| crystal | symmetry | case | theory | remark | result | measured |
|---|---|---|---|---|---|---|
| Sc<sub>5</sub>AlN<sub>6</sub> (scandium aluminum nitride) | Pmmm | neutral vacant Sc site (site 3 of 3), 48-atom simulation cell | HSE | doubtful: the moment doesn't fit the electron count, so bands are partly filled on this k-mesh | theoretical largest energy gap near the Fermi level 1.279 eV; theoretical E<sub>gap</sub> (HOMO-LUMO) 0.000 eV; total spin moment m<sub>s</sub> of the cell 0.750 μ_B; maximum spin magnetic moment on a single atom 0.267 μ_B | - |
| In3N2P | R3 | Al substituting for In (site 3 of 4), 1 in 12 | mTASK | - | theoretical largest energy gap near the Fermi level 0.355 eV; theoretical E<sub>gap</sub> (HOMO-LUMO) 0.355 eV | - |
| Be<sub>2</sub>Hg<sub>2</sub>STe<sub>3</sub> | Pmm2 | Mg-on-Be substitution (next to 4 Te), 1/8 substitution | HSE12 | - | theoretical largest energy gap near the Fermi level 1.267 eV; theoretical E<sub>gap</sub> (HOMO-LUMO) 1.267 eV | - |
| MgCu<sub>2</sub>SnS<sub>4</sub> (magnesium copper tin sulfide) | I-42m | Ag-on-Cu substitution, x_Ag = 25% | GLLB-SC | - | theoretical largest energy gap near the Fermi level 1.718 eV; theoretical E<sub>gap</sub> (HOMO-LUMO) 1.718 eV | undoped MgCu2SnS4 (I-42m): band gap = 1.6 eV |
| Mg2AgInSe4 | I-42m | Au substituting for Mg, 10% Au | HSE | - | theoretical largest energy gap near the Fermi level 1.136 eV; total spin moment m<sub>s</sub> of the cell 1 μ_B; maximum spin magnetic moment on a single atom 0.235 μ_B | - |
| PbPdF<sub>4</sub> (lead palladium fluoride) | I4/mcm | neutral interstitial Pd, 24-atom simulation cell | optB88-vdW | doubtful | theoretical largest energy gap near the Fermi level 0.590 eV | - |
| PbCd<sub>5</sub>Se<sub>6</sub> (lead cadmium selenide) | R3 | neutral interstitial Se, 24-atom simulation cell | DSH+SOC | - | theoretical largest energy gap near the Fermi level 1.613 eV; theoretical E<sub>gap</sub> (HOMO-LUMO) 1.613 eV | - |
| CsCaN<sub>3</sub>O<sub>6</sub> | R3 | neutral Xe interstitial, 44-atom simulation cell | r²SCANh | - | theoretical largest energy gap near the Fermi level 3.619 eV; theoretical E<sub>gap</sub> (HOMO-LUMO) 3.619 eV | - |
| InGa<sub>5</sub>Al<sub>2</sub>N<sub>8</sub> (indium gallium aluminum nitride) | C222 | - | GGA-PBEsol | - | theoretical largest energy gap near the Fermi level 1.744 eV; theoretical E<sub>gap</sub> (HOMO-LUMO) 1.744 eV | - |
| hexagonal YGaO3 | P63cm | Zn substituting for Ga, 1 in 6 | HSE | - | theoretical largest energy gap near the Fermi level 3.635 eV; theoretical E<sub>gap</sub> (HOMO-LUMO) 1.095 eV; total spin moment m<sub>s</sub> of the cell 1 μ_B; maximum spin magnetic moment on a single atom 0.199 μ_B | - |
| BaCu2SnS4 | P3121 | - | DD-r²SCANH | - | theoretical largest energy gap near the Fermi level 1.671 eV; theoretical E<sub>gap</sub> (HOMO-LUMO) 1.671 eV | band gap = 1.96 eV (powder, 295 K, diffuse reflectance) |
| RaFAt | P4/nmm | Cl-on-F substitution, 1/8 substitution | HSE | - | theoretical largest energy gap near the Fermi level 3.942 eV; theoretical E<sub>gap</sub> (HOMO-LUMO) 3.942 eV | - |
| magnesium fluorotitanate | R-3 | - | HSE | - | theoretical largest energy gap near the Fermi level 6.942 eV; theoretical E<sub>gap</sub> (HOMO-LUMO) 6.942 eV | - |
| diarsenic trioxide | C2 | Sn-on-As substitution, 1/12 substitution | HSE06+D3(BJ) | - | theoretical largest energy gap near the Fermi level 2.870 eV; theoretical E<sub>gap</sub> (HOMO-LUMO) 1.279 eV; total spin moment m<sub>s</sub> of the cell 1 μ_B; maximum spin magnetic moment on a single atom 0.127 μ_B | undoped As2O3 (phase not stated): band gap = 4.0 eV (approximate value) |
| In<sub>3</sub>Ga<sub>4</sub>PAs<sub>6</sub> | Cm | Ge-on-As substitution (site 5 of 6), x_Ge = 5.56% | HSE | - | theoretical largest energy gap near the Fermi level 0.470 eV; theoretical E<sub>gap</sub> (HOMO-LUMO) 0.000 eV | - |
| ScAl<sub>2</sub>N<sub>3</sub> (scandium aluminum nitride) | P-6m2 | - | HSE | - | theoretical largest energy gap near the Fermi level 3.696 eV; theoretical E<sub>gap</sub> (HOMO-LUMO) 3.696 eV | - |
| intermetallic Cs<sub>3</sub>RbAg<sub>2</sub>Bi<sub>2</sub> | Pm | K-on-Cs substitution (site 1 of 3), x_K = 5.56% | HSE | - | theoretical largest energy gap near the Fermi level 1.222 eV; theoretical E<sub>gap</sub> (HOMO-LUMO) 1.222 eV | - |
| RaIn<sub>2</sub>P<sub>2</sub> (radium indium phosphide) | P6<sub>3</sub>/mmc | Ga-on-In substitution, 1/12 substitution | CAM-B3LYP | - | theoretical largest energy gap near the Fermi level 2.642 eV; theoretical E<sub>gap</sub> (HOMO-LUMO) 2.642 eV | - |
| Si<sub>2</sub>CN<sub>4</sub> | Aea2 | Ni-on-C substitution, x_Ni = 25% | GGA-PBEsol | - | theoretical largest energy gap near the Fermi level 2.595 eV; theoretical E<sub>gap</sub> (HOMO-LUMO) 1.155 eV | - |
| RbGaHf2O6 | P4/mmm | neutral O vacancy (4-fold site), 30-atom cell | HSEsol | - | theoretical largest energy gap near the Fermi level 3.757 eV; theoretical E<sub>gap</sub> (HOMO-LUMO) 3.757 eV | - |
| MoInO<sub>4</sub> (molybdenum indium oxide) | P2<sub>1</sub>/c | N-on-O substitution (site 1 of 4), 1/32 substitution | r²SCANh | doubtful | theoretical largest energy gap near the Fermi level 1.580 eV | - |
| Rb<sub>2</sub>Pt<sub>3</sub>S<sub>4</sub> (rubidium platinum sulfide) | Fmmm | neutral interstitial S, 36-atom simulation cell | GGA-PBEsol | - | theoretical largest energy gap near the Fermi level 1.222 eV; theoretical E<sub>gap</sub> (HOMO-LUMO) 1.222 eV | - |
| zincblende beryllium selenide | F-43m | - | TM | - | theoretical largest energy gap near the Fermi level 2.716 eV; theoretical E<sub>gap</sub> (HOMO-LUMO) 2.716 eV | band gap = 4.0 eV |
| beta-trisilicon tetranitride | P6<sub>3</sub>/m | Nb-on-Si substitution, x_Nb = 16.7% | r²SCANh | - | theoretical largest energy gap near the Fermi level 1.398 eV; theoretical E<sub>gap</sub> (HOMO-LUMO) 0.000 eV | undoped Si3N4 (amorphous): band gap = 5.0 eV (298 K) |
| indium pyrosilicate | C2/m | - | MS0 | - | theoretical largest energy gap near the Fermi level 3.563 eV; theoretical E<sub>gap</sub> (HOMO-LUMO) 3.563 eV | - |
| stannite Cu2CdGeSe4 | I-42m | - | HSE | doubtful | theoretical largest energy gap near the Fermi level 0.862 eV | band gap = 1.29 eV (α, stannite type) |
| LiH<sub>2</sub>OCl | Pmma | Se-on-Cl substitution, 1/8 substitution | r²SCAN | - | theoretical largest energy gap near the Fermi level 3.695 eV; theoretical E<sub>gap</sub> (HOMO-LUMO) 0.980 eV | - |
| Fe<sub>4</sub>OF<sub>7</sub> | Imm2 | - | r²SCANh | - | theoretical largest energy gap near the Fermi level 0.285 eV; theoretical E<sub>gap</sub> (HOMO-LUMO) 0.285 eV; maximum spin magnetic moment on a single atom 3.944 μ_B | - |
| PtSe<sub>2</sub>Br<sub>2</sub> | - | neutral Se-on-Br antisite in a sheet, 20-atom simulation cell | LDA | doubtful | theoretical largest energy gap near the Fermi level 0.481 eV | - |
| y-YDS | - | Ga-on-Si substitution (site 1 of 2), 1/8 substitution | HISS | - | theoretical largest energy gap near the Fermi level 5.291 eV; theoretical E<sub>gap</sub> (HOMO-LUMO) 2.106 eV; total spin moment m<sub>s</sub> of the cell 1 μ_B; maximum spin magnetic moment on a single atom 0.461 μ_B | - |
| KScIn<sub>2</sub>Br<sub>6</sub> (potassium scandium indium bromide) | R3 | Pb-on-In substitution (site 2 of 2), 1/6 substitution | AM05 | - | theoretical largest energy gap near the Fermi level 2.386 eV; theoretical E<sub>gap</sub> (HOMO-LUMO) 0.000 eV | - |
| geikielite (magnesium titanium trioxide) | - | As-on-Ti substitution, 1/8 substitution | MVS | - | theoretical largest energy gap near the Fermi level 2.854 eV; theoretical E<sub>gap</sub> (HOMO-LUMO) 0.650 eV | undoped MgTiO3 (R-3): band gap = 3.7 eV (298 K) |